Crystal; Space group; System; measured; Theory; Result
KTlPb2Br6; R3; -; -; sX-LDA; computed energy gap 2.88 eV
C13H11Br2N2Sb; Cm; +1.6% biaxial strain in the (001) plane; unstrained C13H11Br2N2Sb (Cm): volume = 12.23 Å³/atom (120 K, diffraction); r2SCAN; atomic volume 13.3 Å^3/atom
CH₄N₂Se; Pmc2₁, #26; -; -; LDA; directional harmonic mean hole mass ⟨1/mh*⟩⁻¹ 1.042 m_e
SnPbSe₂; P2₁/m, #11; -; -; evGW@r2SCAN; computed energy gap 0.77 eV
GaIn₅P₆; C2/m, #12; -; -; r2SCAN; density of states within about 0.4 eV of the Fermi energy 0.313 states/eV per atom
In2Ge; Fm-3m; -; -; PBEsol; atomic volume 25.6 Å^3/atom
C₁₄H₁₀In₂Cl₄O₄; P-1, #2; same cell size and shape as C₁₄H₁₀Al₂Cl₄O₄; -; r2SCAN+D3(BJ); softest optical mode frequency at q = 0 (negative if unstable) 41.44 cm^-1
BaSrMg2In6; C222; -4.5% biaxial strain in the (001) plane, other dimensions held; -; PET-OMat-S (machine-learned potential); "strain energy Es 35.74 meV/atom; mean in-plane normal stress in the tension-positive convention -4.831 GPa"